formula  symmetry  system  observed  functional  remark  result
Al₂Ca₂Te₅  P3̄m1  +0.8% (0001) biaxial strain  -  HSE03  -  calculated smallest direct gap 0.833 eV
SO₂  Aea2  +0.8% strain applied along the [100] axis  SO2 (Aea2): refractive index = 1.48 (film, at 670 nm, 85 K, two-angle laser interferometry)  r2SCAN+D3(BJ)  -  E_onset (α = 10 μm⁻¹) 3.822 eV; R at 589 nm 7.888 %; refractive index at 589 nm 1.781; imaginary part of the refractive index at 589 nm 0.000; refractive index at 193 nm 1.195; imaginary part of the refractive index at 193 nm 0.057
AlAgSr  P6̄2m  -  -  PBEsol  -  calculated bandgap 0.00 eV
Ag₇W  I4/mmm  -  -  PBEsol  -  V/N 16.5 Å³ per atom
SrLa2Ag3Au3  P-62m  -  -  PET-OMat-S (machine-learned potential)  -  polycrystalline shear modulus in the Voigt-Reuss-Hill approximation 12.61 GPa; VRH Young's modulus 35.19 GPa; c11 95.70 GPa; c12 78.54 GPa; c13 38.12 GPa; c33 53.88 GPa
Al4SiC4  P63mc  at 3 GPa  -  GLLB-SC  -  electron effective mass 0.35 m_0
Fe₄Ge  I4/m  uud state  -  BEEF-vdW  -  net magnetization 0.53 μ_B/atom
SnGeO₃  Cmcm  -  -  HSE06  -  formation enthalpy -1.36 eV per atom
Ni₂Pd₅Fe₂Si  P4/mmm  -  -  PBEsol  doubtful  formation enthalpy -0.09 eV per atom
Pd₂TeSe₆  P3̄1m  -  -  r²SCAN  -  polycrystalline shear modulus in the Voigt-Reuss-Hill approximation 20.94 GPa; VRH Young's modulus 55.23 GPa; c11 117.0 GPa; c12 45.31 GPa; c13 43.62 GPa; c33 41.64 GPa
LaMg₂Y  Fm3̄m  -  -  HSE06  -  DOS within ~0.2 eV of EF 0.777 states/eV per atom; mean Fermi velocity ⟨vF⟩ 4.351 10⁵ m/s
Sc₂Y₃SiTe₅  C2/m  -0.8% (010) biaxial strain  -  PET-OMat-S (machine-learned potential)  -  elastic strain energy 1.544 meV atom⁻¹; ⟨σ∥⟩ (tension positive) -1.055 GPa